- triclinic C16H13ClN2S in P-1: r2SCAN+rVV10 volume 10.1 Å³/atom
- monoclinic BaFe2IrO8 in C2/m: r2SCAN+U volume 13.0 Å³/atom
- BiHfTe in R-3m: r2SCAN+rVV10 volume 29.7 Å³/atom
- Ba2TaVS6 in C2/m: DFT-r2SCAN volume 23.1 Å³/atom
- cubic Ni4CaSb12 in Im-3: DFT-r2SCAN volume 23.4 Å³/atom
- tetragonal Ag2CeSi2 in I4/mmm: DFT-r2SCAN volume 19.3 Å³/atom; vs experiment: volume 19.19 Å³/atom (diffraction)
- monoclinic MgLa4Ge2 in Cc: DFT-r2SCAN volume 30.3 Å³/atom
- hexagonal Co12Tm2P7 in P-6: DFT-r2SCAN volume 11.6 Å³/atom
- orthorhombic Al10Fe2Th in Cmcm: DFT-r2SCAN volume 15.7 Å³/atom
- orthorhombic AlBa2Ge in Amm2: DFT-r2SCAN volume 35.2 Å³/atom
- rhombohedral Re2Rb3O8 in R-3m: DFT-r2SCAN volume 18.9 Å³/atom
- tetragonal CoFe6 in I4/mmm: DFT-r2SCAN volume 11.6 Å³/atom
- monoclinic Sc8P4Se3 in C2/m: DFT-r2SCAN volume 20.3 Å³/atom
- hexagonal Ga9Co2Ba in P6/mmm: DFT-r2SCAN volume 17.5 Å³/atom
- tetragonal InAu2Zr2 in P4/mbm: DFT-r2SCAN volume 20.6 Å³/atom
- tetragonal Ga4Pt3RhY2 in P-4m2: DFT-r2SCAN volume 18.2 Å³/atom
- monoclinic RhLiS4 in P21/c: DFT-r2SCAN volume 16.1 Å³/atom
- C10H10Br2O2 in Cc: r2SCAN+rVV10 volume 10.8 Å³/atom; vs experiment: volume 11.84 Å³/atom (295 K, diffraction)
- monoclinic Ca2AsBr in C2/c: r2SCAN+rVV10 volume 27.4 Å³/atom
- cubic RuAgCs2Cl6 in Fm-3m: r2SCAN+rVV10 volume 26.1 Å³/atom
- orthorhombic Au4I3Cl in Cmm2: r2SCAN+rVV10 volume 30.0 Å³/atom
- monoclinic AmEuSr2O6 in P21/c: DFT-r2SCAN volume 15.4 Å³/atom
- rhombohedral NiFrP3O9 in R32: r2SCAN+U volume 16.3 Å³/atom
- Mg2PdIn in P4/mmm: DFT-r2SCAN volume 19.0 Å³/atom